CTe2 (Cmce) by DFT-LDA => calculated smallest direct gap 0.919 eV
CaLaPTe (R3m) by HSE06+SOC => calculated bandgap 1.1 eV
Cu4CdHgSn2Te8 (Amm2), pressure: 4 GPa by PET-OMAD-S (machine-learned potential) => atomic volume 28 A^3/atom
Ag2ScGaS4 (I-42m) by DFT (PBEsol) => atomic volume 22 A^3/atom
MgCdCo2Te4 (I-4m2) by MACE-MPA-0 (machine-learned potential) => ΔHf -0.1 eV atom⁻¹
KLaZrSnO6 (I-4), biaxial ε∥ = -2%, (110) plane by DFT (r2SCAN) (remark: doubtful) => harmonic average of the effective mass of holes over crystal directions 1.681 m_e
BaSiO3 (P2_12_12_1), biaxial ε∥ = -1.2%, (100) plane by rigid-ion Morse (force field) => atomic volume 16 A^3/atom
CoFe2Zn (P4mm) by PBEsol+DMFT => calculated bandgap 0.0 eV
Co2Ag3Cu3 (Amm2) by DFT (r2SCAN) => DOS within ~0.2 eV of EF 0.439 states/eV per atom, spin polarization near the Fermi level -36.72 %, maximum spin magnetic moment on a single atom 1.787 μB
baddeleyite-type TiO2 (P21/c), +3% uniaxial strain along [010], other dimensions held by mBEEF => harmonic average of the effective mass of holes over crystal directions 1.118 m_e [expt.: unstrained TiO2 (anatase, I41/amd): hole mass 0.8 m_e]
ZrGaNi6 (P4/mmm) by DFT (PBEsol) => elastic constant C33 269.6 GPa, elastic constant C44 116.7 GPa, Poisson's ratio (Hill) 0.325, aggregate compressional wave velocity VP 5.790 km/s, aggregate shear-wave velocity VS 2.948 km/s, Debye temperature ΘD from the average sound velocity 432.0 K
Al2PSb (P3m1) by hybrid DFT (HSE06) => calculated bandgap 0.9 eV
YZnAl (P63/mmc) by DFT (PBEsol) => calculated bandgap 0.0 eV
ZnGd3O (R-3m), with the lattice vectors of MgGd3O by DFT (PBEsol) (remark: doubtful) => DOS within ~0.4 eV of EF 1.385 states/eV per atom
VAg8 (I4/mmm), no spin by DFT (r2SCAN) => calculated bandgap 0.0 eV
Fe2B (I4/mcm), at 1.5 GPa by DFT (PBEsol) => atomic volume 9 A^3/atom [expt.: Fe2B (I4/mcm) at ambient pressure: volume 9.24 Å³/atom (diffraction)]
MnHgCoF6 (P4_2nm) by PBE+U => lattice constant a 5.026 Å, cell parameter along the c axis 10.24 Å
ZnCdHg3S2Te3 (Pm), under biaxial strain of +1% in the (001) plane, other dimensions fixed by MACE-MPA-0 (machine-learned potential) => E_strain 1.733 meV atom⁻¹, mean in-plane stress (negative in compression) 0.866 GPa
Mg2Au2Ga (Immm) by DFT (PBEsol) => atomic volume 19 A^3/atom
TiAg2Al (P4/mmm), on the lattice of TiCu2Al by PET-OMat-S (machine-learned potential) (remark: without LO-TO splitting) => ω_max(Γ) 344 cm⁻¹
InPbIO6 (P312) by TASK => me* 0.61 m_e
C50H48N6O2 (P-1) by mBEEF (remark: doubtful) => me* 1.59 m_e
RhAg7 (Fm-3m) by MACE-MPA-0 (machine-learned potential) => VRH shear modulus G 34.26 GPa, isotropic Young's modulus in the Voigt–Reuss–Hill (VRH) scheme 92.09 GPa, elastic constant C11 122.6 GPa, elastic constant C12 86.17 GPa, elastic constant C44 52.19 GPa, ω_max(Γ) of the simulation cell 161.8 cm⁻¹
MoF6 (Im-3m), pressure: 6 GPa by evGW0@r2SCAN => calculated bandgap 8.7 eV
Nb4N3 (R-3m) by DFT (r2SCAN) => atomic volume 12 A^3/atom
MnCoC2 (Pm) by optPBE-vdW => DOS within ~0.2 eV of EF 0.668 states/eV per atom, Fermi velocity averaged over the Fermi surface 2.507 10⁵ m/s, spin polarization near the Fermi level 32.01 %, maximum spin magnetic moment on a single atom 2.084 μB
Sc4WMn5 (P4/mmm), FM ordering by hybrid DFT (HSE06) => net magnetic moment μ 1.0 μB per atom
Y4CoPtPd (P2/m) by GAM => DOS within ~0.4 eV of EF 0.847 states/eV per atom
Ti3VMo4Pd4 (Amm2) by SevenNet-l3i5 (machine-learned potential) => atomic volume 16 A^3/atom
Mg2Cd4Se2S3Te (Cm), sheared by +5.4% between the [100] and [010] axes by DFT (r2SCAN) => harmonic average of the effective mass of holes over crystal directions 0.454 m_e, E_strain 4.797 meV atom⁻¹, shear stress 1.044 GPa
MgP2O6 (P-31m), with the lattice vectors of MgAs2O6 by HSE12 => calculated smallest direct gap 6.519 eV
CaMgPd2Si2 (P-3m1), +1% uniaxial strain along [11-20], other dimensions held by SCAN+rVV10 => calculated bandgap 0.0 eV